First-principles data

Within vdW-DF-cx, Pd4Mo (space group No. 139) is found to have a density of states within about 0.2 eV of the Fermi energy of 1.013 states/eV per atom.
Within DFT-r2SCAN, Zn2PtPd3Ca4 (space group No. 5) is found to have a calculated bandgap energy of 0.00 eV.
Ta3Pd2 (space group I4/mmm) was studied in PET-OMAD-S (machine-learned potential) (remark: without LO-TO splitting), where its top zone-centre optical mode equals 183 1/cm.
PuCd3 (space group Pm-3m) was studied in DFT-HSE06 (remark: not the ground state), where its magnetization M equals 0.00 μ_B/atom.
Within rev-vdW-DF2, Zn2PbSrO2S2 (space group No. 156) (remark: doubtful) is found to have a harmonic average of the effective mass of holes over crystal directions of 1.408 m_0.
Gd2B3C2 (space group No. 65) (-0.75% uniaxial strain along [001]) was studied in DFT-PBEsol, where its magnetization M equals 2.02 μ_B/atom.
Within DFT-r2SCAN, Ag2Ir2Ca3SrN2 (space group No. 51) is found to have a density ρ of 6.934 g/cm³, an average nearest-neighbour interatomic distance of 2.398 angstrom, an a-axis length of 7.295 angstrom, a b of 7.537 angstrom and a c-axis length of 7.283 angstrom.
Within MACE-MPA-0 (machine-learned potential), Ba2FeNbO6 (space group Fm-3m) is found to have a G_Hill of 68.00 GPa, a Hill-averaged Young's modulus of 176.4 GPa, a relative energy E_rel (reference: P4/mmm structure) of -45.20 meV/atom, a polycrystalline Poisson's ratio ν (Hill average) of 0.297, a longitudinal wave speed c_L in a polycrystal of 6.160 km/s and an isotropic aggregate V_S of 3.309 km/s.
MnNa2S2 (space group No. 72) was studied in DFT (LDA) (remark: not the ground state), where its magnetization M equals 1.00 μ_B/atom.
Within DFT-PBEsol, Cu7Ag2 (space group P-31m) (+3% shear strain between [0001] and [1-100]) (remark: doubtful) is found to have a density of states within about 0.2 eV of the Fermi energy of 0.269 states/eV per atom.
NiGa2S4 (space group C2/m) was studied in HSE06+D3(BJ), where its maximum local spin moment equals 1.483 Bohr magnetons.
Within r2SCANh+SOC, Al2B4As3PSb2 (space group No. 8) (+1.5% uniaxial strain along [010]) is found to have a calculated E_g (direct) of 1.071 eV.
Within MACE-MPA-0 (machine-learned potential), NiPdPtZr3Si3 (space group No. 189) is found to have a compression modulus of 162 GPa.
Within MS-B86bl, MnSnHfN (space group No. 63) (remark: doubtful: it includes the strain energy of another functional's geometry) is found to have a formation energy from the elements of 0.06 eV/atom.
CoY3O (space group No. 127) was studied in v2-sregTM, where its density of states within about 0.2 eV of the Fermi energy equals 0.781 states/eV per atom.
Within HLE17, a sheet of Ga2TeSe (remark: doubtful) is found to have an E_vac − E_CBM of 5.30 eV.
Ga3NbTa4 (space group No. 139) was studied in N12-SX, where its density of states within about 0.2 eV of the Fermi energy equals 0.356 states/eV per atom.
Within HSEsol, IrLaMgGe2 (space group No. 119) is found to have a cell volume per atom of 19.1 Å³ per atom.
NaSrGeNbO6 (space group F-43m) was studied in BEEF-vdW, where its calculated E_g (direct) equals 3.066 eV.
Within HSE12s, Co3Pt4Cu5 (space group P3m1) (on the lattice of Co3Ag4Cu5) (remark: doubtful: the cell isn't fully relaxed) is found to have a magnetization M of 0.66 μ_B/atom.
Sr2CaGa2As4 (space group C2/m) was studied in DFT-HSE06, where its calculated E_g (direct) equals 0.455 eV.
Within WC, body-centered cubic germanium (space group No. 229) is found to have a cell volume per atom of 18.5 Å³ per atom. Experimentally, Ge (Fd-3m) has a volume of 22.64 Å³/atom (298 K, diffraction).
Within vdW-DF3-opt2, Cu4Au5Pd (space group No. 65) is found to have a formation energy from the elements of -0.08 eV/atom.
IrAg2Cu2Al5 (space group Cm) was studied in DFT-r2SCAN, where its formation energy from the elements equals -0.29 eV/atom.